Calculations on Al3Pd4Sn (No. 146) with DFT-r2SCAN yield a density of states within about 0.2 eV of the Fermi level of 0.193 states/eV per atom.
Calculations on Fe2LiO4Sc (No. 123) (at a pressure of 4 GPa) with DFT-PBE yield a density of states within about 0.2 eV of the Fermi level of 0.450 states/eV per atom, a spin polarisation near the Fermi level of -58.94 % and a largest spin moment on one atom of 2.496 μB.
With DFT-PBEsol, we obtain for La2AlNiO6 (P4/mmm) (+0.5% biaxial strain in the (001) plane) (remark: doubtful) a density of states within about 0.2 eV of the Fermi level of 0.098 states/eV per atom, a spin polarisation near the Fermi level of 0.49 % and a largest spin moment on one atom of 0.151 μB.
Calculations on Co3Ru3TaW (No. 99) (biaxial ε_∥ = +1.5%, (001) plane) with DFT-r2SCAN yield a density of states within about 0.2 eV of the Fermi level of 0.816 states/eV per atom, an energy relative to the unstrained cell of 7.054 meV/atom and a mean in-plane stress, positive in tension of 5.600 GPa.
With WC, we obtain for CGeSi2 (No. 115) (biaxial ε_∥ = -2%, (001) plane) a density of states within about 0.2 eV of the Fermi level of 0.239 states/eV per atom.
Calculations on NbW2SnSi5 (Cm) with DFT-r2SCAN yield a density of states within about 0.2 eV of the Fermi level of 0.277 states/eV per atom.
Calculations on CuGa2Mn (No. 123) with DFT-PBE yield a density of states within about 0.2 eV of the Fermi level of 0.380 states/eV per atom, a mean Fermi velocity of 5.117 10⁵ m/s, a spin polarisation near the Fermi level of 19.02 % and a largest spin moment on one atom of 2.395 μB.
With DFT (LDA), we obtain for HfSi2Zr (No. 59) (fixed ZrTiSi2 cell) a density of states within about 0.2 eV of the Fermi level of 0.387 states/eV per atom.
With DFT-r2SCAN, we obtain for Fe2MnNi3 (No. 10) (biaxial ε_∥ = -2.25%, (001) plane) a density of states within about 0.2 eV of the Fermi level of 0.600 states/eV per atom, a spin polarisation near the Fermi level of -47.22 % and a largest spin moment on one atom of 3.349 μB.
Calculations on CdSrCrBiSe6 (F-43m) with WC yield a density of states within about 0.2 eV of the Fermi level of 0.892 states/eV per atom, a spin polarisation near the Fermi level of 27.17 % and a largest spin moment on one atom of 2.515 μB.
With WC, we obtain for L10 iron platinum (at a pressure of 20 GPa) a density of states within about 0.2 eV of the Fermi level of 0.617 states/eV per atom, a mean Fermi velocity of 5.337 10⁵ m/s, a spin polarisation near the Fermi level of -30.15 % and a largest spin moment on one atom of 2.857 μB. As measured, FePt (P4/mmm) has an ordered moment of 2.8 μB (for Fe, by neutron diffraction, on a bulk sample).
Calculations on eta-AuSn4 (No. 68) ((010)-plane biaxial strain: +1.5%, cell clamped out of plane) with DFT-r2SCAN yield a density of states within about 0.2 eV of the Fermi level of 0.427 states/eV per atom, an energy relative to the unstrained cell of 4.863 meV/atom and a mean in-plane stress, positive in tension of 1.864 GPa.
With SCAN, we obtain for Pt2GeSi (Pmc21) (+3% biaxial strain in the (001) plane) a density of states within about 0.2 eV of the Fermi level of 0.277 states/eV per atom.
With DFT-PBE, we obtain for Al2C3Ti5 (No. 166) (ε_[1-100] = +2%, uniaxial) a density of states within about 0.2 eV of the Fermi level of 0.307 states/eV per atom.
Calculations on Si4TiZr (No. 22) with PBE+SOC yield a density of states within about 0.2 eV of the Fermi level of 0.349 states/eV per atom.
Calculations on L12 Pd3Ti (No. 221) with DFT-PBEsol yield a density of states within about 0.2 eV of the Fermi level of 0.574 states/eV per atom, a mean Fermi velocity of 2.062 10⁵ m/s, a shear modulus (Hill average) of 100.5 GPa, a Young's modulus (Hill average) of 259.7 GPa, an elastic constant C11 of 302.5 GPa and an elastic constant C12 of 161.4 GPa.